Calculated properties

| crystal | symmetry | system | method | calculated smallest direct gap [eV] | expt. |
|---|---|---|---|---|---|
| (010) Ga₂SSe₂ surface | Cm, #8 | 7.5 Å thick film | optPBE-vdW | 2.193 | - |
| rutile SnO2 | P42/mnm | - | HSE06 hybrid DFT | 2.927 | band gap = 3.5 eV (approximate) |
| (11-20) ordered LaAs₀.₅Sb₀.₅ surface | P6₃/mmc, #194 | 4.4 Å thick film | HISS | 1.305 | - |
| ScTlGeCl6 | - | (11-20) film, about 10 Å thick (on the ordered crystal's own axes) | DFT (PBEsol) | 2.991 | - |
| HfSn2Se6 | P-31m | sheet, 1 layer | HSE06+D3 | 1.452 | - |
| FrRbCu2Te2 | Cm | (010) surface, 8.7 Å film | r2SCAN meta-GGA | 1.961 | - |
| (110) Tl₄ZrTe₄ surface | C2/m, #12 | 8.1 Å thick film | HISS+SOC | 1.604 | - |
| (11-20) InGaAlAs₃ surface | P3m1, #156 | 10.3 Å thick film | r2SCAN meta-GGA | 1.436 | - |
| (100) Ga₄GeSb₂Te surface | I-42m, #121 | 9.0 Å thick film | HSE06 hybrid DFT | 0.543 | - |
| (010) bismuth indate surface | Pna2₁, #33 | 5.6 Å thick film | HSEsol | 3.996 | - |
| BaSnO3 | R-3 | (11-20) surface, 8.5 Å film | r2SCAN meta-GGA | 2.928 | bulk BaSnO3 (cubic perovskite, Pm-3m): smallest direct gap = 3.57 eV (single crystal, 300 K, STEM-EELS) |
| ZrPtSSe3 | Pm | sheet, 1 layer | MS1 | 1.142 | - |
| (11-20) ordered Hg₀.₆Zn₀.₄Te surface | R3m, #160 | 9.0 Å thick film | HSE06 hybrid DFT | 1.662 | - |
| MgCd₂Cl₆ | C2/m, #12 | - | HSE06+D3 | 5.319 | - |
| Fr₂RbLuF₆ | Fm-3m, #225 | - | HISS | 8.635 | - |
| (101) BeAg₂I₄ surface | I-42m, #121 | 11.2 Å thick film | HSE06 hybrid DFT | 3.867 | - |